formula & space group & case & method & result & experimental value \\
\hline
ordered Cs0.5Rb0.5CaBi & P4mm, #99 & - & r²SCAN & enthalpy of formation -0.91 eV/atom & - \\
In2SnSTe2 & P3m1, #156 & - & LDA & average DOS within approximately ±0.2 eV of the Fermi level 0.509 states/eV per atom & - \\
LaHfNbO6 & P-31c, #163 & -0.5% (0001) biaxial strain & HSE06 & calculated band gap Eg 5.43 eV & - \\
ordered MoS0.5SeTe0.5 & Pm, #6 & -2% (001) biaxial strain & rVV10 & average volume per atom 21.4 Å³ per atom & - \\
CaH4Se2Br2 & C2/m, #12 & - & PBEsol & calculated band gap Eg 2.67 eV & - \\
CaAl2Te4 & P4/nbm, #125 & +0.5% (001) biaxial strain & HSE06 & calculated band gap Eg 1.99 eV & - \\
Mg4MoTeO10 & Amm2, #38 & - & HSE06 & enthalpy of formation -2.13 eV/atom & - \\
CaLa2Hg3 & P4/mmm & - & r²SCAN+D3(BJ) & average volume per atom 28.1 Å³ per atom & - \\
Co5Al & Amm2, #38 & - & LDA & average DOS within approximately ±0.4 eV of the Fermi level 1.286 states/eV per atom; spin polarisation of the electronic states near the Fermi level -52.08 %; largest local spin magnetic moment μ_spin 1.351 μ_B & - \\
Ca3SiO & Imma, #74 & -1% (001) biaxial strain & HSE06 & calculated smallest valence-to-conduction band gap at the same k-point 0.534 eV; total energy per atom referenced to zero strain 1.954 meV per atom; mean in-plane stress σ∥ (positive = tensile) -1.525 GPa & unstrained Ca3SiO (Imma): band gap 0.87 eV (powder, diffuse reflectance) \\
Sr2PCl & R-3m, #166 & at the lattice parameters of Ba2PCl & optB88-vdW & directionally averaged hole effective mass (harmonic mean) 0.768 m_e & - \\
B19 TiAu martensite & - & - & r²SCAN & lowest optical-branch frequency at the BZ center (negative for an imaginary mode) 72.91 cm⁻¹ & - \\
MgSiO3 & C2/m, #12 & - & SCAN & calculated band gap Eg 5.41 eV & MgSiO3 (enstatite, Pbca): band gap 8.8 eV (300 K, normal-incidence specular reflectance) \\
Ba5SrS2Se4 & C2/m, #12 & - & PET-OMAD-S (machine-learned potential) & Hill-averaged shear modulus GH 22.55 GPa; Young's modulus (Voigt–Reuss–Hill average) 57.16 GPa; highest zone-center phonon frequency of the computed cell 191.8 cm⁻¹; enthalpy of mixing ΔH_mix from the Immm end members Ba3SSe2 and Sr3SSe2 8.828 meV per atom; Voigt-Reuss-Hill Poisson ratio ν_VRH 0.267; longitudinal sound speed in the polycrystalline material 3.847 km s⁻¹ & - \\
AlB2-type MgB2 & P6/mmm & - & PBEsol & average volume per atom 9.5 Å³ per atom & volume 9.68 Å³/atom (diffraction) \\
In4AlP4Bi & Imm2, #44 & - & PET-OMat-S (machine-learned potential) & enthalpy of formation -0.20 eV/atom & - \\